DFT results

[r2SCAN] LiPt3O4 [Pm-3n]: calculated bandgap = 0.00 eV
[r2SCAN+rVV10] MnLi₂I₄ [I4̄2m, no. 121]: ΔHf = -1.10 eV atom⁻¹
[r2SCAN] SrSiO₃ [Pnma, no. 62]: ΔHf = -3.20 eV atom⁻¹; vs experimental value: SrSiO3 (C2/c): formation enthalpy = -1601 kJ/mol (298 K)
[r2SCAN] PtMnO₄ [I4₁md, no. 109]: calculated lowest direct bandgap = 0.30 eV
[r2SCAN] Rh₄BaSb₁₂ [Im3̄, no. 204]: ρ_calc = 7.99 g/cm^3, decomposition energy (negative if stable) = 24 meV per atom, atomisation energy per atom = 3.72 eV atom⁻¹, Fermi-level density of states = 0.47 per eV per atom
[r2SCAN] Pt₂V [Cmcm, no. 63]: maximum local magnetic moment = 1.08 μ_B, saturation magnetization = 0.00 T, spin polarization ratio at the Fermi energy (absolute value) = 0.0 %, energy of the lowest non-ferromagnetic order relative to the ferromagnetic state = -46 meV per magnetic atom
[r2SCAN+U] MnFe2O4 [Ima2]: total magnetic moment per atom = 0.00 μB/atom; vs experimental value: MnFe2O4 (spinel, Fd-3m): saturation moment per atom = 0.714 μB
[HSEsol] PdHgRb₂Cl₆ [I4/mmm, no. 139]: atomic volume = 28.5 Å3/atom
[r2SCAN] TaCs₄S₄Cl [Pmc2₁, no. 26]: ρ_calc = 3.49 g/cm^3, decomposition energy (negative if stable) = 62 meV per atom, atomisation energy per atom = 4.01 eV atom⁻¹
[PBE] mäkinenite (NiSe): total magnetic moment per atom = 0.00 μB/atom
[r2SCAN] Sm4MgNi2B6 [R-3m]: ρ_calc = 6.80 g/cm^3, Fermi-level density of states = 0.42 per eV per atom
[PBE] SrLiSb [P6̄2m, no. 189]: calculated bandgap = 0.98 eV
[PBE] CoK₂S₂ [Ibam, no. 72]: atomic volume = 25.9 Å3/atom
[r2SCAN] TlSbO₃ [Fd3̄m, no. 227]: ΔHf = -1.32 eV atom⁻¹
[r2SCAN] GdTlSe₂ [R3̄m, no. 166]: bulk modulus B0 = 42 GPa
[r2SCAN] NbIrLiO₆ [P4₂nm, no. 102]: total magnetic moment per atom = 0.00 μB/atom
[r2SCAN+U] VO [P6₃/mmc, no. 194]: atomic volume = 10.1 Å3/atom; vs experimental value: VO (Fm-3m): volume = 8.74 Å³/atom (diffraction)
[r2SCAN+U] NaCuNiF6 [P-31c]: ρ_calc = 4.31 g/cm^3, decomposition energy (negative if stable) = 31 meV per atom
[r2SCAN+rVV10] Na2Pb6Te7 [Fm-3m]: ρ_calc = 6.99 g/cm^3, atomisation energy per atom = 3.03 eV atom⁻¹, Fermi-level density of states = 0.10 per eV per atom
[r2SCAN] Na₄SiO₄ [P4̄2₁c, no. 114]: total magnetic moment per atom = 0.00 μB/atom
[HSEsol] cubic perovskite PbCsBr₃: calculated lowest direct bandgap = 2.02 eV, ρ_calc = 4.74 g/cm^3, decomposition energy (negative if stable) = 21 meV per atom; vs experimental value: PbCsBr3 (orthorhombic, Pnma): density = 4.87 g/cm³ (300 K)
[r2SCAN] CuGd₃SiS₇ [P6₃, no. 173]: ΔHf = -1.76 eV atom⁻¹
[HSE06] ScLuCaO₄ [Pmc2₁, no. 26]: calculated bandgap = 5.33 eV
[r2SCAN+rVV10] HfAg₂Rb₂S₄ [C222, no. 21]: atomic volume = 26.8 Å3/atom
[r2SCAN] BiF₃ [Fm3̄m, no. 225]: atomic volume = 11.6 Å3/atom; vs experimental value: volume = 12.10 Å³/atom (295 K, diffraction)
[r2SCAN+rVV10] V₃O₂F₄ [P4₁2₁2, no. 92]: maximum local magnetic moment = 1.81 μ_B, saturation magnetization = 0.81 T, energy of the lowest non-ferromagnetic order relative to the ferromagnetic state = 77 meV per magnetic atom
[r2SCAN+U] olivine Co₂SiO₄: maximum altermagnetic spin splitting = 0.13 eV, mean altermagnetic spin-splitting energy ⟨ΔE⟩ = 0.014 eV, stabilization energy of the best altermagnetic state over the best non-altermagnetic state = 2.5 meV per magnetic atom
[PBE] AlLi₂B₂ [P6̄m2, no. 187]: total magnetic moment per atom = 0.00 μB/atom
[r2SCAN] B20 AlPt [P2₁3, no. 198]: atomic volume = 14.5 Å3/atom
[HSE06] KPdS2 [C2/m]: calculated bandgap = 2.05 eV
[DD-r2SCANH with spin-orbit coupling] ZnLi₂SiO₄ [Pmn2₁, no. 31]: minimum direct energy gap less the fundamental gap with the dielectric-dependent hybrid DD-r²SCANH = 0.04 eV
[r2SCAN] FeZn₃Se₄ [Cm, no. 8]: calculated bandgap = 0.74 eV